(001)-oriented monoclinic Co$_3$NiIr$_2$ surface (space group C2/m, no. 12) by DFT-r2SCAN => H$_2$O adsorption energy (r2SCAN) -0.46 eV, NH$_3$ adsorption energy (r2SCAN) -0.84 eV, r2SCAN adsorption energy difference (H$_2$O minus NH$_3$) 0.39 eV
cubic MgIn$_3$Te$_4$ (space group Pm-3m, no. 221) by r2SCAN+rVV10 => mean atomic volume 28.9 Å3/atom
orthorhombic RaCu$_2$Te$_2$ (space group Pnma, no. 62) by r2SCAN+rVV10 => mean atomic volume 26.3 Å3/atom
ThHfO4 (space group P2/c) by DFT-r2SCAN => ρ$_{calc}$ 9.68 g/cm3, energy relative to competing phases 45 meV atom⁻¹, E$_{coh}$ 7.90 eV/atom
tetragonal GeTe$_2$ (germanium ditelluride) (space group I-42d, no. 122) by r2SCAN+rVV10 => ρ$_{calc}$ 5.36 g/cm3, energy relative to competing phases 25 meV atom⁻¹, E$_{coh}$ 3.04 eV/atom
cubic BaSrMgMoO$_6$ (space group F-43m, no. 216) by DFT-r2SCAN => ρ$_{calc}$ 5.72 g/cm3, energy relative to competing phases 10 meV atom⁻¹, E$_{coh}$ 5.71 eV/atom
rock-salt HoSe (space group Fm-3m) by DFT-r2SCAN => mean atomic volume 23.1 Å3/atom; vs observed: volume = 22.74 Å³/atom (diffraction)
hexagonal Ba$_{10}$V$_6$O$_{25}$ (space group P-6, no. 174), point defect O$_{i}$ by DFT-r2SCAN => binding energy for single-O insertion 0.80 eV, relaxation volume of one O interstitial -15.7 Å^3, ΔM$_{tot}$ of the cell on adding one O atom 0.00 μB
(10-17)-oriented rhombohedral MgHf(BO$_3$)$_2$ surface (space group R-3, no. 148) by DFT-r2SCAN => surface energy σ 1.00 J/m²
trigonal Cu$_3$Be$_5$Fe$_2$O$_5$ (space group P3m1, no. 156) by DFT-r2SCAN (remark: the magnetic order is undecided) => net spin moment 0.40 μB per atom
trigonal BeAl$_2$C$_2$ (space group P-3m1, no. 164) by DFT-r2SCAN => net spin moment 0.00 μB per atom
Rh3Pt3Sn2Bi4 (space group C2/m) by r2SCAN+rVV10 => modulus of rigidity 42 GPa, Young's modulus of elasticity 115 GPa
hexagonal WPN (space group P-6m2, no. 187) by DFT-HSE06 => mean atomic volume 12.2 Å3/atom
orthorhombic CaZn(CO$_3$)$_2$ (space group Pmna, no. 53) by PBE0 => net spin moment 0.00 μB per atom
monoclinic K$_3$AlH$_6$ (potassium aluminum hexahydride) (space group P2$_1$/c, no. 14) by HSEsol => net spin moment 0.00 μB per atom
cubic ScTiFe$_4$ (space group F-43m, no. 216) by DFT-r2SCAN => bulk modulus B 133 GPa